compound, space group, system, functional, net spin moment [μB per atom], experimental value
quaternary Heusler VFeCoSi, -, "(110) face, t_film = 6.0 Å", DFT (PBE), 0.17, -
1T-chromium ditelluride, -, "freestanding sheet, 1 layer thick", rVV10, 0.81, -
VCl3, R-3, "sheet, 2 layers", DFT (r2SCAN), 0.50, -
gupeiite (triiron silicide), -, "(110) face, t_film = 4.0 Å", DFT (PBE), 1.73, -
Fe4Ni, No. 12, "(100) face, t_film = 17.2 Å", revPBE, 2.20, -
CuCrBr4, No. 10, "freestanding sheet, 1 layer thick", hybrid DFT (HSE06), 0.50, -
L12 Fe3Ga, -, "(111) face, t_film = 8.4 Å", DFT (PBE), 1.82, -
AsPV2O8, No. 38, -, DFT (PBE), 0.33, -
tetrataenite (NiFe), -, "(101) face, t_film = 12.4 Å", DFT (PBE), 1.66, -
alpha′-CoFe, -, "(110) face, t_film = 6.0 Å", DFT (PBE), 2.29, -
orthorhombic MnCoSi, Pnma, -, DFT (PBE), 1.17, -
L12 Ni3Mn, Pm-3m, "(111) surface, 6.1 Å film", DFT (PBEsol), 1.31, -
VPBr, No. 156, "freestanding sheet, 1 layer thick", DFT-LDA, 0.33, -
Co, -, "(0001) film, about 14 Å thick, with Ir for the outermost Co", DFT (PBE), 1.26, -
vanadium dioxide(B), -, "(001) face, t_film = 12.3 Å", DFT (r2SCAN), 0.33, -
BaMnAu2, No. 123, -, rVV10, 1.03, -
KFe2As2, No. 139, "(101) face, t_film = 7.1 Å", DFT (PBEsol), 0.62, -
CsCl-type SmCd, No. 221, -, DFT (r2SCAN), 2.96, "saturation moment per atom 0.025 μB (polycrystal, 77 K, magnetization)"
CoZnOS, No. 156, "(11-20) face, t_film = 5.2 Å", DFT (PBEsol), 0.75, -
SrPbNiWO6, No. 216, -, WC, 0.20, -
B20 manganese monosilicide, No. 198, -, RPBE, 0.50, saturation moment per atom 0.2 μB (below Curie temperature)
LiCrPBr, P3m1, "(11-20) surface, 5.3 Å film", DFT (PBE), 0.75, -
Ba2SbVO6, No. 6, -, DFT (r2SCAN), 0.07, -
RuCoGeSi, No. 4, "(100) face, t_film = 4.6 Å", DFT (r2SCAN), 0.30, -